{"compound": "Bi2KNaSn2", "space_group": "P4mm", "method": "AM05", "mean atomic volume [Å^3/atom]": 37}
{"compound": "Ni2PdSn", "space_group": "P4/mmm", "method": "AM05", "mean atomic volume [Å^3/atom]": 14}
{"compound": "AlZn2", "space_group": "P-3m1", "method": "r2SCAN", "mean atomic volume [Å^3/atom]": 15}
{"compound": "La4RuCu", "space_group": "Cmmm", "method": "vdW-DF", "mean atomic volume [Å^3/atom]": 35}
{"compound": "A15 AuTa3", "space_group": "Pm-3n", "system": "+1% [001] uniaxial strain", "method": "MACE-MPA-0 (machine-learned potential)", "mean atomic volume [Å^3/atom]": 17, "measured": "unstrained AuTa3 (Pm-3n): volume = 17.78 Å³/atom (diffraction)"}
{"compound": "C40 CrSi2", "space_group": "P6_222", "method": "r2SCAN", "mean atomic volume [Å^3/atom]": 12, "measured": "volume = 12.02 Å³/atom (diffraction)"}
{"compound": "Ga2NiY", "space_group": "R-3m", "method": "PBEsol", "mean atomic volume [Å^3/atom]": 18, "measured": "Ga2NiY (Cmcm): volume = 17.18 Å³/atom (diffraction)"}
{"compound": "AsB5N2P2", "space_group": "Cm", "method": "GFN1-xTB (tight binding)", "mean atomic volume [Å^3/atom]": 10}
{"compound": "Ge4Ni2TiZr", "space_group": "P4mm", "system": "under 15 GPa pressure", "method": "PBEsol", "mean atomic volume [Å^3/atom]": 14}
{"compound": "CdAlAsSe", "space_group": "R3m", "system": "-3% biaxial strain in the (0001) plane", "method": "PET-OMat-S (machine-learned potential)", "mean atomic volume [Å^3/atom]": 25}
{"compound": "K4SSe3", "space_group": "P3m1", "method": "PBEsol", "mean atomic volume [Å^3/atom]": 32}
{"compound": "BaIr2Sb2", "space_group": "I4/mmm", "method": "MS2", "mean atomic volume [Å^3/atom]": 24}
{"compound": "CrTa", "space_group": "Pm-3m", "method": "MS2", "mean atomic volume [Å^3/atom]": 14}
{"compound": "NaCaBN2", "space_group": "I-4m2", "method": "r2SCAN", "mean atomic volume [Å^3/atom]": 18}
{"compound": "Al3PdTaTi", "space_group": "Amm2", "method": "HSEsol", "mean atomic volume [Å^3/atom]": 15}
{"compound": "Cd2SeS", "space_group": "P3m1", "system": "4 + 4 superlattice", "method": "PET-MAD-S 1.6+D3(BJ) (machine-learned potential)", "mean atomic volume [Å^3/atom]": 27}
{"compound": "CdPb2SSe2", "space_group": "P-3m1", "method": "TPSSh", "mean atomic volume [Å^3/atom]": 26}
{"compound": "C6TiV2Zr3", "space_group": "P3m1", "method": "optPBE-vdW", "mean atomic volume [Å^3/atom]": 11}
{"compound": "GeS", "space_group": "P2_1/m", "method": "rVV10", "mean atomic volume [Å^3/atom]": 22, "measured": "GeS (Pnma): volume = 20.54 Å³/atom (diffraction)"}
{"compound": "CH2N4", "space_group": "P1", "method": "rev-vdW-DF2", "mean atomic volume [Å^3/atom]": 10}
{"compound": "At4Cs3Fr", "space_group": "Im-3m", "method": "PBEsol", "mean atomic volume [Å^3/atom]": 50}
{"compound": "Si", "space_group": "Ia-3", "system": "-1.2% uniaxial strain along [111]", "method": "LDA", "mean atomic volume [Å^3/atom]": 18, "measured": "unstrained Si (Ia-3): volume = 18.26 Å³/atom (diffraction)"}
{"compound": "AgAlTe2", "space_group": "I-42d", "system": "under 4 GPa pressure", "method": "r2SCAN", "mean atomic volume [Å^3/atom]": 29, "measured": "AgAlTe2 (I-42d) at ambient pressure: volume = 29.31 Å³/atom (diffraction)"}
{"compound": "L12 Ir3Ta", "method": "PET-OMat-S (machine-learned potential)", "mean atomic volume [Å^3/atom]": 15, "measured": "volume = 14.70 Å³/atom (diffraction)"}
{"compound": "KRhS2", "space_group": "P-3m1", "method": "rev-vdW-DF2", "mean atomic volume [Å^3/atom]": 20}
{"compound": "YFe2Ga2C", "space_group": "P4/mmm", "system": "+3% biaxial strain in the (001) plane", "method": "PET-OMat-S (machine-learned potential)", "mean atomic volume [Å^3/atom]": 14}
{"compound": "AgAl2LiS4", "space_group": "I-42m", "method": "r2SCAN", "mean atomic volume [Å^3/atom]": 20}
{"compound": "Fe2OsP8Ru", "space_group": "C2/m", "method": "r2SCAN", "mean atomic volume [Å^3/atom]": 14}
{"compound": "TaAgInSn", "space_group": "Pmmm", "method": "PET-OMAD-S (machine-learned potential)", "mean atomic volume [Å^3/atom]": 19}
{"compound": "Bi2O7Si2", "space_group": "C2/m", "system": "under 12 GPa pressure", "method": "r2SCAN", "mean atomic volume [Å^3/atom]": 12}
{"compound": "YInS2", "space_group": "R-3m", "method": "WC", "mean atomic volume [Å^3/atom]": 25}
{"compound": "Cl2GeY2", "space_group": "C2/m", "method": "HSE06+D3(BJ)", "mean atomic volume [Å^3/atom]": 25}